## trigonal SnSSe (P3m1), V<sub>Se</sub> (q = 0) (site 1 of 4), 36-atom cell
r2SCAN meta-GGA results
calculated width of the largest electronic gap close to E<sub>F</sub>: 0.497 eV
calculated electronic gap between occupied and empty levels: 0.497 eV
experiment: SnSSe (alloy, P-3m1): band gap 1.59 eV (nanostructure, diffuse reflectance)

## monoclinic VSnS<sub>2</sub>Se<sub>2</sub> (C2/m)
DFT-LDA results
total magnetic moment per atom: 0.06 μ_B/atom

## (010)-oriented monoclinic GeSiO<sub>4</sub> surface (P2<sub>1</sub>/c), 4.4 Å film
GGA-PBE results
ionization potential: 8.65 eV

## (11-20)-oriented trigonal AlBNP surface (P3m1), 6.3 Å film
GGA-PBE results
ionization potential: 5.30 eV

## NiCu2Al (F-43m), (110) surface, 10.1 Å film
GGA-PBE results
remark: doubtful: it includes the strain energy of another functional's geometry
surface formation energy: 1.50 J/m²

## tetragonal ZrSnO<sub>4</sub> (I4<sub>1</sub>/a)
rigid-ion Morse (force field) results
remark: doubtful: the cell and its end members may not have kept one structure
mixing enthalpy with respect to P42/nmc ZrO<sub>2</sub> and P42/nmc SnO<sub>2</sub>: 11.34 meV per atom

## orthorhombic Mg<sub>2</sub>Zn<sub>2</sub>SnSiO<sub>8</sub> (Imm2)
MACE-MPA-0+D3(BJ) (machine-learned potential) results
volume per atom: 10.8 Å^3/atom

## (001)-oriented cubic YbTe surface (Fm-3m), 9.3 Å film
HSE03 results
remark: 4f levels left out
CBM depth below vacuum: 2.86 eV